| compound | space group | system | functional | result | expt. |
|---|---|---|---|---|---|
| Al2CaSe4 | Cccm | - | r²SCAN | a 6.226 Å; cell parameter along the b axis 10.69 Å; c lattice constant 10.69 Å; density 3.826 g cm⁻³; avg. NN distance r_NN 2.498 Å; average bond length from Se to its 2 closest atoms 2.400 Å | a = 6.33 Å (crystal structure determination, on the paper's own axes) |
| As2ScSi2Zr | P4mm | - | r²SCAN | a 3.609 Å; c lattice constant 8.416 Å; density 5.185 g cm⁻³; avg. NN distance r_NN 2.670 Å; average bond length from Si to its 8 closest atoms 2.720 Å | - |
| Hf2OTi2 | P4/mmm | uniaxial strain ∥ [110]: -1% | r²SCAN | a 4.237 Å; c lattice constant 4.457 Å; density 9.731 g cm⁻³; avg. NN distance r_NN 2.313 Å; shortest Ti–neighbor distance in the first coordination shell 2.118 Å; distance from Ti to its farthest first-shell neighbor 2.118 Å | - |
| RhTaO4 | I41md | - | r²SCAN | a 6.681 Å; c lattice constant 6.031 Å; density 8.582 g cm⁻³; avg. NN distance r_NN 1.967 Å | - |
| Si5Ge3Sn2 | R3m | - | r²SCAN | a 4.055 Å; c lattice constant 49.79 Å; density 4.186 g cm⁻³; avg. NN distance r_NN 2.433 Å; shortest Ge–neighbor distance in the first coordination shell 2.400 Å; distance from Ge to its farthest first-shell neighbor 2.648 Å | - |
| ordered Cs0.5Rb0.5CdAs | P4mm | - | r²SCAN | a 4.657 Å; c lattice constant 8.570 Å; density 5.298 g cm⁻³; avg. NN distance r_NN 3.069 Å | - |
| Ag2AuSc | P4mm | - | r²SCAN | a 3.450 Å; c lattice constant 6.180 Å; density 10.33 g cm⁻³; avg. NN distance r_NN 2.834 Å | - |
| Cu2Pd | C2/m | - | r²SCAN | a 8.022 Å; cell parameter along the b axis 3.790 Å; c lattice constant 5.193 Å; density 10.18 g cm⁻³; avg. NN distance r_NN 2.559 Å; lattice angle β of the conventional cell 105.2 deg | - |
| Fe2Mn | Cmcm | biaxially strained by +2.4% in the (100) plane | r²SCAN | a 2.408 Å; cell parameter along the b axis 13.01 Å; c lattice constant 3.964 Å; density 8.915 g cm⁻³; avg. NN distance r_NN 2.408 Å; shortest Mn–neighbor distance in the first coordination shell 2.408 Å | - |
| O5Ta2 | Pmmn | uniaxial strain ∥ [010]: +3% | r²SCAN | a 3.780 Å; cell parameter along the b axis 13.39 Å; c lattice constant 3.857 Å; density 7.516 g cm⁻³; distance from O to its farthest first-shell neighbor 2.275 Å; mean transverse normal strain -0.974 % | unstrained O5Ta2 (phase not stated): density 7.8 g/cm³ |
| 1T-HfSe2 | P-3m1 | - | r²SCAN+D3(BJ) | a 3.752 Å; c lattice constant 6.208 Å; density 7.383 g cm⁻³; avg. NN distance r_NN 2.667 Å; shortest Se–neighbor distance in the first coordination shell 2.667 Å; distance from Se to its farthest first-shell neighbor 2.667 Å | a = 3.75, c = 6.16 Å (X-ray diffraction), density 7.46 g/cm³ |
| OSSb | I4/mmm | uniaxial strain ∥ [110]: -2% | r²SCAN | a 3.791 Å; c lattice constant 14.43 Å; density 5.439 g cm⁻³; avg. NN distance r_NN 2.195 Å; shortest O–neighbor distance in the first coordination shell 2.266 Å; distance from O to its farthest first-shell neighbor 2.266 Å | - |
| CdCu2S2Se2Sn | C2 | biaxially strained by -0.75% in the (001) plane | r²SCAN | a 12.42 Å; cell parameter along the b axis 5.663 Å; c lattice constant 5.767 Å; density 5.316 g cm⁻³; avg. NN distance r_NN 2.375 Å; shortest S–neighbor distance in the first coordination shell 2.276 Å | - |
| Fe2MnTi3 | P4/mmm | at p = 4 GPa | r²SCAN | a 2.928 Å; c lattice constant 8.839 Å; density 6.796 g cm⁻³; avg. NN distance r_NN 2.537 Å; shortest Mn–neighbor distance in the first coordination shell 2.551 Å; distance from Mn to its farthest first-shell neighbor 2.551 Å | - |
| Ag2O4SiZn | Pc | biaxially strained by +3% in the (001) plane | HSE06 | a 5.630 Å; cell parameter along the b axis 5.705 Å; c lattice constant 8.703 Å; density 5.733 g cm⁻³; avg. NN distance r_NN 1.859 Å; shortest O–neighbor distance in the first coordination shell 1.636 Å | Ag2O4SiZn (Pc): a = 5.42 Å (powder X-ray diffraction, on the paper's own axes) |
| Ag2CdSe2SnTe2 | Fmm2 | - | r²SCAN | a 8.711 Å; cell parameter along the b axis 8.962 Å; c lattice constant 12.67 Å; density 5.776 g cm⁻³; avg. NN distance r_NN 2.666 Å | - |
| Ta2V3 | Fmmm | - | r²SCAN | a 3.173 Å; cell parameter along the b axis 4.545 Å; c lattice constant 21.17 Å; density 11.20 g cm⁻³; avg. NN distance r_NN 2.555 Å; shortest Ta–neighbor distance in the first coordination shell 2.697 Å | - |
| Li3PSe3Te | Cm | biaxially strained by -0.75% in the (100) plane | r²SCAN | a 8.621 Å; cell parameter along the b axis 8.537 Å; c lattice constant 6.676 Å; density 3.554 g cm⁻³; avg. NN distance r_NN 2.367 Å; shortest Te–neighbor distance in the first coordination shell 2.460 Å | - |
| Ti2Pt2Ni2InAl | P-4m2 | +0.5% uniaxial strain along [001] | r²SCAN | a 4.234 Å; c lattice constant 6.546 Å; density 10.54 g cm⁻³; avg. NN distance r_NN 2.623 Å; shortest Al–neighbor distance in the first coordination shell 2.569 Å; distance from Al to its farthest first-shell neighbor 2.594 Å | - |
| Mn3Sc2Sn | C2/m | - | r²SCAN | a 8.094 Å; cell parameter along the b axis 4.675 Å; c lattice constant 5.876 Å; density 5.578 g cm⁻³; avg. NN distance r_NN 2.865 Å; average bond length from Mn to its 8 closest atoms 2.888 Å | - |
| RuPt | P4/mmm | - | r²SCAN | a 2.715 Å; c lattice constant 3.893 Å; density 17.13 g cm⁻³; avg. NN distance r_NN 2.715 Å; shortest Pt–neighbor distance in the first coordination shell 2.715 Å; distance from Pt to its farthest first-shell neighbor 2.734 Å | - |
| KTe2Y | R-3m | - | r²SCAN | a 4.492 Å; c lattice constant 24.52 Å; density 4.456 g cm⁻³; avg. NN distance r_NN 3.210 Å; average bond length from Y to its 6 closest atoms 3.109 Å | - |
| ordered Ba0.25Sr0.75S | P4/mmm | at p = 2 GPa | HSE06 | a 4.292 Å; c lattice constant 12.11 Å; density 3.934 g cm⁻³; avg. NN distance r_NN 2.979 Å; average distance from the Sr site to its 6 nearest neighbors 3.023 Å | - |
| AlB2-type B2Sc | P6/mmm | biaxially strained by -1.6% in the (0001) plane | PBEsol | a 3.078 Å; c lattice constant 3.511 Å; density 3.837 g cm⁻³; avg. NN distance r_NN 2.017 Å; shortest Sc–neighbor distance in the first coordination shell 2.498 Å; distance from Sc to its farthest first-shell neighbor 2.498 Å | unstrained B2Sc (AlB2 type, P6/mmm): a = 3.147, c = 3.516 Å (298 K); unstrained B2Sc (hexagonal, P6/mmm): density 3.67 g/cm³ |